Calculated properties

Crystal; Space group; Case; Theory; Remark; Result; experiment
ordered WSe0.5Te1.5; No. 156; -2.4% biaxial strain in the (0001) plane, other dimensions held; rev-vdW-DF2; doubtful; energy relative to the unstrained cell 17.16 meV/atom; -
WMoS4; -; sheet, -0.5% biaxial strain in its plane; PBE; -; lowest optical phonon at the zone centre (negative if imaginary) 142.8 cm⁻¹; -
Ga2InP3; No. 186; -; PBE; -; "elastic constant C33 156.3 GPa; elastic constant C44 34.42 GPa; Poisson's ratio (Hill average) 0.248; Vickers hardness (empirical estimate) 6.281 GPa; longitudinal speed of sound in a polycrystal 5.410 km/s; transverse speed of sound in a polycrystal 3.132 km/s"; -
B2 CdSc; No. 221; -; SCAN; -; calculated band gap 0.00 eV; -
MoO6Zr; No. 25; -; PBEsol; -; energy of formation -1.94 eV per atom; -
α-NaOH; Cmcm; -1.5% uniaxial strain along [100]; PBE; doubtful; hole mass (harmonic mean over directions) 2.317 m_e; -
HfNb; No. 166; on the lattice of TiNb; PBE; -; "mean distance to the nearest neighbour 2.937 Å; mean distance from the Hf site to its 12 nearest neighbours 2.941 Å"; -
CrB; Cmcm; +1.6% biaxial strain in the (001) plane; PBEsol; -; "lattice constant a 2.939 Å; lattice constant b 7.898 Å; lattice constant c 2.868 Å; density 6.266 g/cm³; mean distance to the nearest neighbour 1.957 Å; shortest distance from Cr to its first shell of neighbours 2.147 Å"; "CrB (Cmcm): a = 2.967, b = 7.853, c = 2.927 Å (polycrystal, X-ray diffraction, on the paper's own axes); unstrained CrB (δ, orthorhombic, Cmcm): density = 6.1 g/cm³"
NaCrTeS4; P2/m; -; SCAN; -; net moment 0.43 μB per atom; -
ordered HfSn0.5Si0.5O4; No. 119; -; PBEsol; -; "elastic constant C33 439.5 GPa; elastic constant C44 53.32 GPa; Poisson's ratio (Hill average) 0.352; longitudinal speed of sound in a polycrystal 6.386 km/s; transverse speed of sound in a polycrystal 3.050 km/s; elastic Debye temperature 447.2 K"; -
trigonal tellurium; No. 152; -; PBEsol+D3; -; bulk modulus 39 GPa; bulk modulus = 24 GPa
4H-germanium; No. 194; +1.5% biaxial strain in the (10-10) plane; GFN1-xTB (tight binding); -; lowest optical phonon at the zone centre (negative if imaginary) 41.98 cm⁻¹; -